compound & space group & functional & remark & calculated energy band gap [eV] & experiment \\
\hline
TeS2 & #166 & DD-r2SCANH with spin-orbit coupling & - & 0.66 & - \\
Bi2Ga2Al2O9 & Pbam & HSEsol & - & 4.02 & - \\
TiSnO3 & P-31c & HSE & - & 2.13 & TiSnO3 (R-3): band gap 1.82 eV (powder, diffuse reflectance) \\
Cs2HfWB2O9 & #20 & r²SCAN & - & 4.44 & - \\
Ba3Ir2O9 & #160 & HSE & - & 2.19 & - \\
HgGa2Se2 & #166 & DD-RSH-CAM with spin-orbit coupling & - & 1.89 & - \\
Ba3Lu2YInO9 & #146 & HSE & - & 4.76 & - \\
ordered Sn0.5Ge0.5Te & #8 & r²SCAN & - & 0.29 & - \\
Li10Au3Zn4GaAl2As10 & #5 & HSE & - & 0.95 & - \\
RbScTi2O6 & #148 & PBE0 & - & 5.95 & - \\
GeAsPo3 & P21/m & r²SCAN & - & 0.00 & - \\
CaIrO3-type Al2O3 & Cmcm & r2SCAN0 & - & 8.18 & Al2O3 (phase not stated): band gap 8.7 eV (approximate value) \\
alpha-GeSe & #62 & HSE & - & 0.33 & band gap 1.1 eV (orthorhombic, indirect) \\
Zn11SiSb9As & #1 & HSE & - & 0.57 & - \\
Th2Ni2InBi & #160 & r²SCAN & without spin-orbit coupling & 0.15 & - \\
CaAl3(NO2)F12 & R-3m & HSE & - & 5.40 & - \\
MoTe3O9 & #148 & DD-r2SCANH with spin-orbit coupling & - & 4.01 & - \\
Si28B4C31 & #215 & DD-RSH-CAM & - & 1.53 & - \\
β-TeO3 & - & HSE & - & 2.93 & band gap 3.1 eV (reanalysis of a published diffuse reflectance spectrum) \\
CsNaY3(O2)F9 & #1 & r2SCAN+rVV10 & - & 5.17 & - \\
B1 ZnO & - & HSE & - & 2.74 & ZnO (phase not stated): band gap 3.2 eV (probably optical gap) \\
ordered W0.5Mo0.5N2 & #187 & HSE & - & 1.50 & - \\
Zn2Sn2As3P & #5 & HSE & - & 0.97 & - \\
ZnGa2GeN4 & #121 & G0W0 with spin-orbit coupling & - & 3.23 & ZnGa2GeN4 (alloy, P63mc): band gap 3.02 eV \\